DFT results

Compound; Symmetry; System; Method; Result; expt.
TlSr2NbO6; P21/c; temperature: 300; Boltzmann equation in r2SCAN; "average κ_L at 300 K (BTE, r2SCAN) 2.68 W/(m K); minimum over directions of the lattice thermal conductivity κ_l at 300 K from r2SCAN Boltzmann transport 2.55 W/(m K); ratio of κ_L in the most conductive direction to that in the least conductive at 300 K (Boltzmann transport, r²SCAN) 1.13"; -
half-Heusler lithium zinc antimonide; -; temperature: 300, grain: 50; Boltzmann equation in r2SCAN; "average κ_L at 300 K (BTE, r2SCAN) 5.60 W/(m K); r2SCAN lattice thermal conductivity at 300 K for a grain size of 50 nm 3.5 W/(m K)"; -
Ba2P7Cl; P21/m; temperature: 300; Boltzmann equation in r2SCAN+rVV10; average κ_L at 300 K (BTE, r2SCAN) 0.53 W/(m K); -
DyScOS2; P4/nmm; temperature: 300; Boltzmann equation in r2SCAN; "average κ_L at 300 K (BTE, r2SCAN) 7.60 W/(m K); minimum over directions of the r2SCAN lattice thermal conductivity (LTC) at 300 K 1.43 W/(m K); lattice thermal conductivity anisotropy κ_max/κ_min at 300 K (r2SCAN) 7.5; mode-averaged phonon linewidth normalized by frequency at 300 K with the r2SCAN meta-GGA 1.5 %; fraction of the phonon thermal conductivity carried by interband tunneling at 300 K (r2SCAN BTE) 2 %"; -
SrBr2 (strontium bromide); Pnma; temperature: 300; Boltzmann equation in r2SCAN+rVV10; average κ_L at 300 K (BTE, r2SCAN) 0.71 W/(m K); -
Dy2OS2; Pnma; temperature: 300, grain: 5; Boltzmann equation in r2SCAN; "average κ_L at 300 K (BTE, r2SCAN) 4.36 W/(m K); minimum over directions of the lattice thermal conductivity κ_l at 300 K from r2SCAN Boltzmann transport 2.31 W/(m K); ratio of κ_L in the most conductive direction to that in the least conductive at 300 K (Boltzmann transport, r²SCAN) 3.03; r2SCAN Boltzmann-equation mean phonon linewidth relative to frequency at 300 K 1.5 %; fraction of the phonon thermal conductivity carried by interband tunneling at 300 K (r2SCAN BTE) 3 %; direction-averaged κ_L (r2SCAN, phonon BTE, 300 K, grain size 5 nm) 1.02 W/(m K)"; -
Cs2Cu2SnS4; C2; temperature: 300; Boltzmann equation in r2SCAN; "average κ_L at 300 K (BTE, r2SCAN) 0.43 W/(m K); minimum over directions of the lattice thermal conductivity κ_l at 300 K from r2SCAN Boltzmann transport 0.25 W/(m K); ratio of κ_L in the most conductive direction to that in the least conductive at 300 K (Boltzmann transport, r²SCAN) 2.72"; -
LuBi2O4I; P4/mmm; -; Boltzmann equation in r2SCAN; average κ_L at 300 K (BTE, r2SCAN) 4.80 W/(m K); -
Cs4UO5; I4; temperature: 300; Boltzmann equation in r2SCAN; average κ_L at 300 K (BTE, r2SCAN) 1.21 W/(m K); -
LaAuO3; Pnma; temperature: 300; Boltzmann equation in r2SCAN; average κ_L at 300 K (BTE, r2SCAN) 4.40 W/(m K); -
CdGe(PO4)2; C2/m; temperature: 300; Boltzmann equation in r2SCAN; average κ_L at 300 K (BTE, r2SCAN) 4.00 W/(m K); -
CaZnNI; Cmcm; temperature: 300; Boltzmann equation in r2SCAN; average κ_L at 300 K (BTE, r2SCAN) 6.25 W/(m K); -
LaThN2Br; C2/m; -; Boltzmann equation in r2SCAN+rVV10; average κ_L at 300 K (BTE, r2SCAN) 6.98 W/(m K); -
RaZnAsF; P4/nmm; temperature: 300; Boltzmann equation in r2SCAN+rVV10; average κ_L at 300 K (BTE, r2SCAN) 3.92 W/(m K); -
MgB2C2; Pbcn; temperature: 300; Boltzmann equation in r2SCAN; average κ_L at 300 K (BTE, r2SCAN) 34.29 W/(m K); -
Ga2GeO5; C2/m; temperature: 300; Boltzmann equation in r2SCAN; average κ_L at 300 K (BTE, r2SCAN) 14.07 W/(m K); -
TiPN3; C2/c; temperature: 300, grain: 20; Boltzmann equation in r2SCAN; "average κ_L at 300 K (BTE, r2SCAN) 19.37 W/(m K); r2SCAN lattice thermal conductivity at 300 K for a grain size of 20 nm 5.3 W/(m K)"; -
Ca3UO6 (tricalcium uranate); R-3; -; Boltzmann equation in r2SCAN; "average κ_L at 300 K (BTE, r2SCAN) 6.21 W/(m K); ratio of κ_L in the most conductive direction to that in the least conductive at 300 K (Boltzmann transport, r²SCAN) 1.05; minimum over directions of the lattice thermal conductivity κ_l at 300 K from r2SCAN Boltzmann transport 6.01 W/(m K)"; -
double perovskite La2ZnPtO6; -; -; Boltzmann equation in r2SCAN; average κ_L at 300 K (BTE, r2SCAN) 4.06 W/(m K); -
CdUO4 (cadmium uranate); Cmmm; temperature: 300; Boltzmann equation in r2SCAN; average κ_L at 300 K (BTE, r2SCAN) 8.93 W/(m K); -
Ba3Co(CN)3; P63/m; -; Boltzmann equation in r2SCAN; average κ_L at 300 K (BTE, r2SCAN) 2.81 W/(m K); -
TbOI; P4/nmm; temperature: 300; Boltzmann equation in r2SCAN+rVV10; "average κ_L at 300 K (BTE, r2SCAN) 6.91 W/(m K); minimum over directions of the lattice thermal conductivity κ_l at 300 K from r2SCAN Boltzmann transport 0.76 W/(m K); lattice thermal conductivity anisotropy κ_max/κ_min at 300 K (dispersion-corrected r2SCAN) 13.2; mean relative phonon linewidth at 300 K (dispersion-corrected r2SCAN) 1.4 %; fraction of the phonon thermal conductivity carried by interband tunneling at 300 K (r2SCAN BTE) 1 %"; -
Rb4UO5; I4; temperature: 300; Boltzmann equation in r2SCAN; average κ_L at 300 K (BTE, r2SCAN) 1.80 W/(m K); -
PdPtHfS6; P3m1; temperature: 300; Boltzmann equation in r2SCAN+rVV10; "average κ_L at 300 K (BTE, r2SCAN) 43.15 W/(m K); minimum over directions of the lattice thermal conductivity κ_l at 300 K from r2SCAN Boltzmann transport 0.61 W/(m K); lattice thermal conductivity anisotropy κ_max/κ_min at 300 K (dispersion-corrected r2SCAN) 105.2; mean relative phonon linewidth at 300 K (dispersion-corrected r2SCAN) 1.1 %; fraction of the phonon thermal conductivity carried by interband tunneling at 300 K (r2SCAN BTE) 0.0 %"; -
Sm2ONCl; P3m1; temperature: 300; Boltzmann equation in r2SCAN; "average κ_L at 300 K (BTE, r2SCAN) 6.85 W/(m K); minimum over directions of the r2SCAN lattice thermal conductivity (LTC) at 300 K 1.97 W/(m K); lattice thermal conductivity anisotropy κ_max/κ_min at 300 K (r2SCAN) 4.7; mode-averaged phonon linewidth normalized by frequency at 300 K with the r2SCAN meta-GGA 1.4 %; fraction of the phonon thermal conductivity carried by interband tunneling at 300 K (r2SCAN BTE) 1 %"; -
Tl2Cu2HfSe4; C2/m; temperature: 300; Boltzmann equation in r2SCAN+rVV10; average κ_L at 300 K (BTE, r2SCAN) 0.81 W/(m K); -
Rb2Pt3Se4; Fmmm; temperature: 300; Boltzmann equation in r2SCAN+rVV10; average κ_L at 300 K (BTE, r2SCAN) 1.50 W/(m K); -
Dy2OSe2; Pnma; temperature: 300; Boltzmann equation in r2SCAN; "average κ_L at 300 K (BTE, r2SCAN) 2.97 W/(m K); minimum over directions of the r2SCAN lattice thermal conductivity (LTC) at 300 K 1.41 W/(m K); lattice thermal conductivity anisotropy κ_max/κ_min at 300 K (r2SCAN) 3.7; mode-averaged phonon linewidth normalized by frequency at 300 K with the r2SCAN meta-GGA 1.4 %; fraction of the phonon thermal conductivity carried by interband tunneling at 300 K (r2SCAN BTE) 5 %"; -
delafossite CuScO2; R-3m; temperature: 300; Boltzmann equation in r2SCAN; average κ_L at 300 K (BTE, r2SCAN) 22.90 W/(m K); -
half-Heusler LiCdSb; -; temperature: 300, grain: 50; Boltzmann equation in r2SCAN; "average κ_L at 300 K (BTE, r2SCAN) 4.01 W/(m K); r2SCAN lattice thermal conductivity at 300 K for a grain size of 50 nm 1.9 W/(m K)"; thermal conductivity = 3.2 W/(m K) (polycrystal, 303 K, less the electrons' part, laser flash)
KTeSe; I-42d; temperature: 300; Boltzmann equation in r2SCAN+rVV10; "average κ_L at 300 K (BTE, r2SCAN) 0.34 W/(m K); minimum over directions of the lattice thermal conductivity κ_l at 300 K from r2SCAN Boltzmann transport 0.27 W/(m K); ratio of κ_L in the most conductive direction to that in the least conductive at 300 K (Boltzmann transport, r²SCAN) 1.38; mean relative phonon linewidth at 300 K (dispersion-corrected r2SCAN) 5.5 %; relative coherence contribution to the lattice thermal conductivity at 300 K (dispersion-corrected r2SCAN) 45 %"; -
Cd3UO6; P21/c; temperature: 300; Boltzmann equation in r2SCAN; average κ_L at 300 K (BTE, r2SCAN) 1.59 W/(m K); -